Calculated properties

When Ag2Fe (Pnma, No. 62) is calculated with PBEsol, the net magnetization is 0.90 μB/atom. When GaZnCoIr (F-43m, No. 216) is calculated with PET-OMat-S (machine-learned potential), the atomic volume is 13.1 Å³ per atom. We ran r2SCAN on RhCo3Pt2 (Pmm2, No. 25) and found that its atomic volume is 13.2 Å³ per atom. When Kr (Im-3m) (at 2 GPa) is calculated with HSE06+D3, the calculated E_gap is 8.83 eV. Experimentally, Kr (Fm-3m) at ambient pressure has an optical gap of 10.17 eV (n=1 exciton in vacuum-ultraviolet absorption). When VMgN2 (R-3m, No. 166) (AFM, alternating (11-20) planes) is calculated with r2SCAN, the atomic volume is 9.1 Å³ per atom. We ran mBEEF on pyrite-type lead(IV) oxide (Pa-3, No. 205) and found that its atomic volume is 13.0 Å³ per atom. Experimentally, PbO2 (P42/mnm) has a volume of 13.88 Å³/atom (diffraction). When cesium hexafluorostannate (Fm-3m, No. 225) is calculated with HSE06 (remark: doubtful: it includes the strain energy of another functional's geometry), the formation enthalpy is -2.85 eV per atom. When potassium hexafluororhenate(IV) (P-3m1, No. 164) is calculated with OFR2 (remark: doubtful: it includes the strain energy of another functional's geometry), the formation enthalpy is -2.47 eV per atom. When TaMoCo5Rh (P4/mmm) is calculated with PBEsol, the lowest Γ-point phonon frequency excluding acoustic modes (imaginary reported as negative) is 130.9 cm⁻¹. We ran r2SCAN on HfZrTi6N8 (Fmmm) (+1.5% shear strain between [100] and [010]) and found that its average distance from each atom to its closest neighbor is 2.126 Å, its minimum first-shell coordination distance d_min of Zr is 2.189 Å and its longest Zr bond length in the first coordination shell is 2.218 Å. We ran HSE06 on MnPdSeS3 (Cm) (+1.6% uniaxial strain along [010], other dimensions held) and found that its calculated E_gap is 0.00 eV. We ran r2SCAN on Al3Zr5 (I4/mcm, No. 140) (uniaxial [001] strain of -0.75%) and found that its mean transverse normal strain is 0.170 %. We ran PBEsol on AgTi2 (Cmmm, No. 65) and found that its atomic volume is 16.4 Å³ per atom. We ran rev-vdW-DF2 on Ga2In4Se5S (P3m1, No. 156) (uniaxial [1-100] strain of -1.2%) and found that its direction-averaged hole mass m_h (harmonic mean) is 0.116 m_e, its strain energy is 0.802 meV atom⁻¹ and its tension-positive uniaxial stress is -0.736 GPa. We ran SCAN on SnTi2 (P63/mmc, No. 194) and found that its calculated E_gap is 0.00 eV. When L10 CoPt (P4/mmm) (-2.25% biaxial strain in the (001) plane) is calculated with PBEsol+SOC, the net magnetization is 1.04 μB/atom. In experiments on unstrained CoPt (P4/mmm), the net moment is 1.2 μB/atom. When Ga3Al3S6TeSe2 (Cm, No. 8) (+3% biaxial (001) strain at constant perpendicular cell length) is calculated with PBEsol, the calculated E_gap is 0.50 eV. When ZrTiSSe3 (Pm) (+1% uniaxial strain along [001]) is calculated with LDA, the density of electronic states g(E) within roughly 0.2 eV on either side of the Fermi level is 0.157 states/eV per atom. When Zn3Hg2MgCaS7 (Cm, No. 8) (P = 2 GPa) is calculated with HSE06, the calculated minimum direct band gap is 2.482 eV. We ran r2SCAN on AuNiBa6 (P-31c, No. 163) and found that its a is 7.894 Å, its cell parameter along the c axis is 15.12 Å, its ρ is 4.393 g cm⁻³, its average distance from each atom to its closest neighbor is 3.139 Å, its minimum first-shell coordination distance d_min of Ni is 3.118 Å and its longest Ni bond length in the first coordination shell is 3.118 Å. When GaPdNb6 (P3, No. 143) is calculated with r2SCAN, the ρ is 8.860 g cm⁻³, the average distance from each atom to its closest neighbor is 2.636 Å, the a is 7.301 Å and the cell parameter along the c axis is 8.935 Å. When TaFeSr2O6 (P4/mmm, No. 123) is calculated with r2SCAN, the net magnetization is 0.47 μB/atom. We ran MACE-MPA-0 (machine-learned potential) on PdCo4Pt2 (R3m, No. 160) and found that its Voigt–Reuss–Hill shear modulus is 80.17 GPa, its polycrystalline Young's modulus (Hill) is 212.9 GPa, its elastic constant C11 is 354.6 GPa, its elastic constant C12 is 155.4 GPa, its elastic constant C13 is 126.8 GPa and its elastic constant C33 is 330.8 GPa. When MnCo4Pd (P2/m) is calculated with N12, the net magnetization is 1.71 μB/atom. We ran PBEsol on MoMnAs2 (Pmn21, No. 31) (AFM ↑↑↓↓) and found that its average distance from each atom to its closest neighbor is 2.452 Å. We ran LDA on molybdenum(VI) oxide (Cmcm, No. 63) and found that its atomic volume is 11.8 Å³ per atom. In the lab, MoO3 (Pnma) shows a volume of 12.69 Å³/atom (diffraction). When Cu2KRbF6 (I422, No. 97) (P = 4 GPa) is calculated with LDA (remark: doubtful), the net magnetization is 0.20 μB/atom. We ran LDA on SrSbO3 (C2/m) and found that its atomic volume is 14.2 Å³ per atom. When BiSn4Ga2As (Aem2, No. 39) (+1.2% equibiaxial strain in (001)) is calculated with PBEsol, the density of electronic states g(E) within roughly 0.4 eV on either side of the Fermi level is 0.177 states/eV per atom, the strain energy is 1.559 meV atom⁻¹ and the average in-plane stress (σ_xx + σ_yy)/2 (tensile > 0) is 0.678 GPa. We ran SOGGA on SnPb7Se8 (Fm-3m, No. 225) and found that its Voigt–Reuss–Hill shear modulus is 29.95 GPa, its polycrystalline Young's modulus (Hill) is 76.11 GPa, its elastic constant C11 is 145.2 GPa, its elastic constant C12 is 10.36 GPa, its elastic constant C44 is 16.17 GPa and its Poisson's ratio (Voigt–Reuss–Hill average) is 0.271. We ran HSE06+D3 on AsSe2 (C2, No. 5) and found that its calculated E_gap is 1.91 eV. We ran MACE-MPA-0 (machine-learned potential) on AlAuTi2 (I4/mmm, No. 139) and found that its lowest Γ-point phonon frequency excluding acoustic modes (imaginary reported as negative) is 123.0 cm⁻¹.